First-principles data

| Formula | Symmetry | System | Theory | Result | experimental value |
|---|---|---|---|---|---|
| MgPdSn | F-43m | wavelength: 633, thickness: 10 | DFT-PBEsol | reflectivity difference ΔR between polarisations at λ = 633 nm 0 points | - |
| ruthenium ditelluride (RuTe2) | P-31m | - | hybrid DFT (HSE06) | theoretical E_g 0.63 eV | RuTe2 (phase not stated): band gap 0.25 eV |
| LiGaO2 | Cm | - | G0W0 from r2SCAN | onset of fast impact ionization (II) by conduction electrons in one-shot GW 13.7 eV; hot-electron lifetime 15 eV above the conduction band edge (G0W0) 5.55 fs; theoretical G0W0 quasiparticle gap used in the ionisation rate calculation 4.50 eV | LiGaO2 (Pna21): band gap 5.6 eV (powder, optical band gap) |
| 1T-TiTe2 | P-3m1 | - | G0W0 from r2SCAN | inelastic lifetime τ of 2 eV electrons in the G0W0 approximation 3.2 fs; inelastic mean free path (IMFP) of 2 eV electrons from G₀W₀ 0.8 nm; inelastic mean free path (IMFP) of 5 eV electrons from G₀W₀ 1.7 nm; τ_h at 2 eV (G₀W₀) 6.9 fs; inelastic scattering length of holes at 2 eV in the G0W0 approximation 2.9 nm | - |